Task: estimate the PBE result for cubic MnGa2Al (Fm-3m) (remark: not the ground state).
Answer: enthalpy of formation 0.15 eV atom⁻¹

Q: What does r²SCAN give for Ti3Sb (Pm-3n) (remark: doubtful: it includes the strain energy of another functional's geometry)?
A: The enthalpy of formation is -0.42 eV atom⁻¹.

In experiments on CdSnAs2 (I-42d), the formation enthalpy is -60.7 kJ/mol.
Task: estimate the LAK result for chalcopyrite CdSnAs2 (I-42d) (remark: doubtful: it includes the strain energy of another functional's geometry).
Answer: enthalpy of formation -0.20 eV atom⁻¹

Q: What does PBEsol give for rhombohedral Ni2Cu3 (R-3m)?
A: The enthalpy of formation is 0.01 eV atom⁻¹.

Task: estimate the PBE result for cubic CuGaSi (P-43m).
Answer: enthalpy of formation 0.09 eV atom⁻¹

Task: estimate the MACE-MPA-0 (machine-learned potential) result for trigonal TaMoS2Se2 (P3m1) (remark: doubtful: it includes the strain energy of another functional's geometry).
Answer: enthalpy of formation -0.82 eV atom⁻¹

Task: estimate the PBE result for monoclinic BeCd2ZnSe4 (Pm).
Answer: enthalpy of formation -0.61 eV atom⁻¹

Q: What does r²SCAN give for tetragonal TaGa (P4/mmm) (remark: doubtful: it includes the strain energy of another functional's geometry)?
A: The enthalpy of formation is -0.16 eV atom⁻¹.

Task: estimate the LDA result for Co2AgPd2Si5 (P4mm) (remark: doubtful: it includes the strain energy of another functional's geometry).
Answer: enthalpy of formation -0.28 eV atom⁻¹

In experiments on Ti2N (P42/mnm), the formation enthalpy is -397.4 kJ/mol (handbook value quoted as experimental).
Task: estimate the LDA result for δ′-Ti2N (I4_1/amd).
Answer: enthalpy of formation -1.62 eV atom⁻¹

Task: estimate the PBE+U result for hexagonal Zn4RhFeO7 (P6_3/mmc).
Answer: enthalpy of formation -1.61 eV atom⁻¹

Task: estimate the rSCAN result for trigonal Sn3MoS2Se6 (P3m1) (remark: doubtful: it includes the strain energy of another functional's geometry).
Answer: enthalpy of formation -0.21 eV atom⁻¹

Task: estimate the LAK result for monoclinic Pb6SSe2Te3 (C2) (remark: doubtful: it includes the strain energy of another functional's geometry).
Answer: enthalpy of formation -0.58 eV atom⁻¹

Task: estimate the PBEsol result for rhombohedral AlB5N6 (R32) (remark: doubtful: it includes the strain energy of another functional's geometry).
Answer: enthalpy of formation -1.14 eV atom⁻¹

Task: estimate the LDA result for tetragonal ordered Hf0.5Ti0.5N (P4/mmm).
Answer: enthalpy of formation -2.16 eV atom⁻¹

Task: estimate the PBE+U result for AgMnGe2O6 (P2).
Answer: enthalpy of formation -1.67 eV atom⁻¹

Task: estimate the PBE+D3(BJ) result for rhombohedral LiYF2I2 (R3m).
Answer: enthalpy of formation -2.50 eV atom⁻¹

In experiments on NiB (orthorhombic, Cmcm), the formation enthalpy is -46.4 kJ/mol (298 K).
Task: estimate the PBE result for NiB (Pnma) (remark: doubtful: it includes the strain energy of another functional's geometry).
Answer: enthalpy of formation -0.23 eV atom⁻¹

Q: What does PBE give for monoclinic Ti4HCl (P2/m)?
A: The enthalpy of formation is -0.27 eV atom⁻¹.

Task: estimate the PBEsol result for a free-standing 2D crystal of Zr3SnS8.
Answer: enthalpy of formation -1.25 eV atom⁻¹

Q: What does LAK give for tetragonal ScPb2BiO6 (P4/mmm) (remark: doubtful: it includes the strain energy of another functional's geometry)?
A: The enthalpy of formation is -1.81 eV atom⁻¹.

Task: estimate the PBEsol result for InGaNSb (R3m).
Answer: enthalpy of formation 0.10 eV atom⁻¹

Task: estimate the SevenNet-l3i5 (machine-learned potential) result for trigonal Sn2GePb5 (P3m1) (remark: doubtful: it relaxed to a cell whose proportions differ from the given one's by over 8%).
Answer: enthalpy of formation 0.18 eV atom⁻¹

Q: What does LDA give for ScAg2Al (Fm-3m) (remark: doubtful: it includes the strain energy of another functional's geometry)?
A: The enthalpy of formation is -0.39 eV atom⁻¹.